{"compound": "Hf₃MoN", "space_group": "Pm3̄m, No. 221", "method": "SevenNet-0 (machine-learned potential)", "remark": "without LO-TO splitting", "highest-frequency Γ mode without LO–TO splitting [cm^-1]": 341}
{"compound": "LuH₂O₂Cl", "space_group": "P2₁/m, No. 11", "method": "PBEsol", "remark": "without LO-TO splitting", "highest-frequency Γ mode without LO–TO splitting [cm^-1]": 3527}
{"compound": "HfRu₂Si₂", "space_group": "I4/mmm, No. 139", "method": "PET-OMat-S (machine-learned potential)", "remark": "without LO-TO splitting", "highest-frequency Γ mode without LO–TO splitting [cm^-1]": 495}
{"compound": "Rb₂CdO₂", "space_group": "Ibam, No. 72", "method": "SevenNet-0 (machine-learned potential)", "remark": "without LO-TO splitting", "highest-frequency Γ mode without LO–TO splitting [cm^-1]": 381}
{"compound": "Mg₂CdZnO₄", "space_group": "I4̄2m, No. 121", "method": "PBEsol", "remark": "without LO-TO splitting", "highest-frequency Γ mode without LO–TO splitting [cm^-1]": 517}
{"compound": "ZnAl2SnO6", "space_group": "R3", "method": "r2SCAN+D3(BJ)-ATM", "remark": "without LO-TO splitting", "highest-frequency Γ mode without LO–TO splitting [cm^-1]": 713}
{"compound": "Sc3InAl2N6", "space_group": "P-3m1", "method": "r2SCAN", "remark": "without LO-TO splitting", "highest-frequency Γ mode without LO–TO splitting [cm^-1]": 735}
{"compound": "PtS", "space_group": "P4₂/m, No. 84", "system": "+0.75% biaxial strain in the (001) plane", "method": "HSE06", "remark": "without LO-TO splitting", "highest-frequency Γ mode without LO–TO splitting [cm^-1]": 449}
{"compound": "MoRu", "space_group": "P6̄m2, No. 187", "method": "r2SCAN", "remark": "without LO-TO splitting", "highest-frequency Γ mode without LO–TO splitting [cm^-1]": 136}
{"compound": "CsRb₂At₃", "space_group": "P3̄m1, No. 164", "system": "+1% biaxial strain in the (0001) plane, other dimensions held", "method": "r2SCAN", "remark": "without LO-TO splitting", "highest-frequency Γ mode without LO–TO splitting [cm^-1]": 78}
{"compound": "GeSi₅C₂", "space_group": "Amm2, No. 38", "method": "HSE06", "remark": "without LO-TO splitting", "highest-frequency Γ mode without LO–TO splitting [cm^-1]": 654}
{"compound": "YScIn₂N₄", "space_group": "P4mm, No. 99", "system": "-2% biaxial strain in the (001) plane", "method": "SevenNet-l3i5+D3(BJ) (machine-learned potential)", "remark": "without LO-TO splitting", "highest-frequency Γ mode without LO–TO splitting [cm^-1]": 566}
{"compound": "Ag₃AuTe₂", "space_group": "R32, No. 155", "method": "PBEsol", "remark": "without LO-TO splitting", "highest-frequency Γ mode without LO–TO splitting [cm^-1]": 199}
{"compound": "CdTlN3O6", "space_group": "R3", "method": "PBEsol", "remark": "without LO-TO splitting", "highest-frequency Γ mode without LO–TO splitting [cm^-1]": 1341}
{"compound": "SrAg5", "space_group": "P6/mmm", "system": "-1.5% biaxial strain in the (11-20) plane", "method": "HSE06", "remark": "without LO-TO splitting", "highest-frequency Γ mode without LO–TO splitting [cm^-1]": 179}
{"compound": "In₂Ga₃As₂Sb₃", "space_group": "Imm2, No. 44", "method": "PBEsol", "remark": "without LO-TO splitting", "highest-frequency Γ mode without LO–TO splitting [cm^-1]": 228}
{"compound": "K6O2S", "space_group": "P-31m", "system": "at 1.5 GPa", "method": "LDA", "remark": "without LO-TO splitting", "highest-frequency Γ mode without LO–TO splitting [cm^-1]": 337}
{"compound": "NbPt₂", "space_group": "Immm, No. 71", "method": "HSE06", "remark": "without LO-TO splitting", "highest-frequency Γ mode without LO–TO splitting [cm^-1]": 200}
{"compound": "gamma-Mg₂SiO₄", "system": "-3.6% biaxial strain in the (001) plane, other dimensions held", "method": "PBEsol", "remark": "without LO-TO splitting", "highest-frequency Γ mode without LO–TO splitting [cm^-1]": 884, "experiment": "unstrained Mg2SiO4 (Fd-3m): highest zone-centre phonon 834 cm⁻¹ (Raman)"}
{"compound": "PtCu3", "space_group": "R-3m", "system": "on the lattice of PtNi3", "method": "PET-OMat-S (machine-learned potential)", "remark": "without LO-TO splitting", "highest-frequency Γ mode without LO–TO splitting [cm^-1]": 282}
{"compound": "Sr₂Sc₂O₅", "space_group": "C2/m, No. 12", "method": "r2SCAN", "remark": "without LO-TO splitting", "highest-frequency Γ mode without LO–TO splitting [cm^-1]": 610}
{"compound": "HfZrTiS₆", "space_group": "Cm, No. 8", "system": "-1.2% uniaxial strain along [010]", "method": "rVV10", "remark": "without LO-TO splitting", "highest-frequency Γ mode without LO–TO splitting [cm^-1]": 336}
{"compound": "PtAg3", "space_group": "Pm-3m", "system": "+2% biaxial strain in the (111) plane, other dimensions held", "method": "HSE06", "remark": "without LO-TO splitting", "highest-frequency Γ mode without LO–TO splitting [cm^-1]": 157}
{"compound": "Be₂CdZn₂Te₅", "space_group": "I4̄m2, No. 119", "method": "PBEsol", "remark": "without LO-TO splitting", "highest-frequency Γ mode without LO–TO splitting [cm^-1]": 478}
{"compound": "Cs₂CdCl₂Br₂", "space_group": "I4/mmm, No. 139", "method": "r2SCAN", "remark": "without LO-TO splitting", "highest-frequency Γ mode without LO–TO splitting [cm^-1]": 208}
{"compound": "MoPt2-type WPt₂", "system": "+2% biaxial strain in the (001) plane", "method": "HSE12", "remark": "without LO-TO splitting", "highest-frequency Γ mode without LO–TO splitting [cm^-1]": 197}
{"compound": "SrYAgS₃", "space_group": "Cmcm, No. 63", "method": "r2SCAN", "remark": "without LO-TO splitting", "highest-frequency Γ mode without LO–TO splitting [cm^-1]": 296}
{"compound": "Mg₂HgBN₃", "space_group": "P6₃/mmc, No. 194", "method": "PET-OMat-S (machine-learned potential)", "remark": "without LO-TO splitting", "highest-frequency Γ mode without LO–TO splitting [cm^-1]": 1761}
{"compound": "LaAgO", "space_group": "P4/nmm, No. 129", "method": "r2SCAN", "remark": "without LO-TO splitting", "highest-frequency Γ mode without LO–TO splitting [cm^-1]": 439}
{"compound": "MoN", "space_group": "P6₃/mmc, No. 194", "system": "+2.4% biaxial strain in the (11-20) plane", "method": "PBEsol", "remark": "without LO-TO splitting", "highest-frequency Γ mode without LO–TO splitting [cm^-1]": 565}
{"compound": "Cs5AgO2Te", "space_group": "P4/mmm", "method": "PET-OMat-S (machine-learned potential)", "remark": "without LO-TO splitting", "highest-frequency Γ mode without LO–TO splitting [cm^-1]": 484}
{"compound": "Zn2CdHgS3Se", "space_group": "Amm2", "system": "+2.25% biaxial strain in the (100) plane", "method": "HSE06", "remark": "without LO-TO splitting", "highest-frequency Γ mode without LO–TO splitting [cm^-1]": 289}